Simulation summary

compound; symmetry; case; experimental value; functional; remark; result
La2Au2Al; P4/mbm; (100) facet, 11.8 Å thick layer; -; r²SCAN+D3(BJ)+SOC; -; electronic density of states near the Fermi level (within about 0.2 eV) 0.667 states/eV per atom
Zn3Hg4STe6; Cm; -; -; PET-MAD-S 1.6 (machine-learned potential); -; volume 31 Å3/atom
L12 Ni3Sn; -; lead atom occupying a tin lattice site, 1/8 substitution; -; BEEF-vdW; -; substitutional energy 1.3 eV
RbKCu2H4; F-43m; -; -; LDA; -; formation enthalpy -0.2 eV/atom
GdTlS2; R-3m; -; -; HSE06; -; "calculated maximum bandgap in the neighbourhood of the Fermi energy 1.875 eV; calculated gap between the highest occupied and lowest unoccupied levels 1.875 eV; maximum site-projected spin moment 7.014 Bohr magnetons"
InGa3Al2N6; P31m; (10-10) facet, 4.8 Å thick layer; -; PBEsol; -; electron affinity (EA) 4.3 eV
Y3Pd; Pnma; (100) facet, 7.0 Å thick layer; -; PBEsol; -; vacuum work function 3.1 eV
RhCo4Al5; P4/mmm; (110) surface, 8.1 Å film; -; r²SCAN; -; "nearest-neighbor distance averaged over all atoms 2.422 Å; slab thickness between the outermost nuclei 6.276 Å; smallest interatomic separation 2.368 Å"
MoZnInF6; P312; (11-20) facet, 5.5 Å thick layer; -; MACE-MPA-0 (machine-learned potential); -; surface formation energy 0.5 J/m²
Cs2CaCl2I2; I4/mmm; -; -; PBEsol; -; directional harmonic mean hole mass ⟨1/m_h*⟩⁻¹ 1.115 m_e
TaRu3Al2; P4/mmm; (110) facet, 8.7 Å thick layer; -; HISS+SOC; doubtful: it includes the strain energy of another functional's geometry; surface formation energy 3.0 J/m²
PbSnS2; P2_1/c; 2D slab, 1L; -; r²SCAN+rVV10; -; valence band maximum below the vacuum level 4.7 eV
K2SBrCl5; I4mm; -; -; WC; -; effective mass of electrons 0.45 m_e
Al3In2P3Sb2; Imm2; -; -; evGW0@r²SCAN; -; calculated band-gap energy 1.7 eV
Sc4Ru7Ge6; Im-3m; As substituting for Ge, 1 in 12; -; HSE06; -; electronic density of states near the Fermi level (within about 0.4 eV) 0.509 states/eV per atom
ZrTi2SnS8; P3m1; neutral titanium vacancy (site 2 of 2), 36 atoms per supercell, pure elements as reference; -; rVV10; -; E_form 4.7 eV
CaMgIn; P-62m; (10-10) surface, 13.8 Å film; -; HSE06; -; calculated band-gap energy 0.0 eV
RhNi4; I4/m; -; -; PBEsol+SOC; -; net magnetization 0.7 μB per atom
Ba3CaMg4; P4/mmm; manganese atom occupying a magnesium lattice site (9-fold site), 1/16 substitution; -; PBEsol; -; substitutional energy 1.8 eV
CdZnTe2; P-4m2; -; -; r²SCAN; -; "a-axis lattice constant 4.468 Å; c lattice constant 12.75 Å"
Mg23ScB8N24; I4/mmm; -; -; HSE06; -; "calculated maximum bandgap in the neighbourhood of the Fermi energy 1.141 eV; calculated gap between the highest occupied and lowest unoccupied levels 0.000 eV"
BaBi2O6; Fddd; -; -; PBEsol; -; directional harmonic mean hole mass ⟨1/m_h*⟩⁻¹ 2.045 m_e
double perovskite Ba2ScSbO6; -; bismuth atom occupying an antimony lattice site, 1/4 substitution; undoped Ba2ScSbO6 (Fm-3m): band gap = 4.2 eV (powder, diffuse reflectance); HSE06; -; "calculated maximum bandgap in the neighbourhood of the Fermi energy 3.476 eV; calculated gap between the highest occupied and lowest unoccupied levels 3.476 eV"
D019 Ti3In; P6_3/mmc; zirconium atom occupying an indium lattice site, 25% Zr doping; -; r²SCAN; -; "a-axis lattice constant 5.944 Å; c lattice constant 4.774 Å; mean distance between the dopant and its 12 nearest neighbours 2.962 Å; atomic volume change ΔΩ/Ω_0 1.555 %"
Ga5PAs3Sb; R3m; bismuth atom occupying an arsenic lattice site (site 1 of 3), 1/12 substitution; -; HSE06; -; "calculated maximum bandgap in the neighbourhood of the Fermi energy 0.380 eV; calculated gap between the highest occupied and lowest unoccupied levels 0.380 eV"
Cu3Nb2O8; P-1; iridium atom occupying a copper lattice site (site 1 of 2), 1/6 substitution; -; r²SCAN; not the ground state; "M_tot per cell 4 Bohr magnetons; maximum site-projected spin moment 0.658 Bohr magnetons"
Ba2In5AlGa2; P-4m2; -; -; WC; -; electronic density of states near the Fermi level (within about 0.4 eV) 0.313 states/eV per atom
Mg3CdZn2Se6; Cm; neutral interstitial fluorine atom, 36 atoms per supercell, pure elements as reference; -; PBEsol+D3(BJ); doubtful: it includes the strain energy of another functional's geometry; E_form -2.7 eV
SrPdIn; P-62m; -; -; r²SCAN+D3(BJ)-ATM; -; volume 24 Å3/atom
Ta4Nb; I4/m; (001) facet, 6.6 Å thick layer; -; r²SCAN+SOC; doubtful: it includes the strain energy of another functional's geometry; surface formation energy 2.9 J/m²
211 MAX phase Nb2AlC; -; chromium atom occupying a niobium lattice site, 1/16 substitution; -; r²SCAN; -; electronic density of states near the Fermi level (within about 0.4 eV) 0.388 states/eV per atom
Cs2HfBr5I; I4mm; -; -; DSH; -; calculated band-gap energy 5.1 eV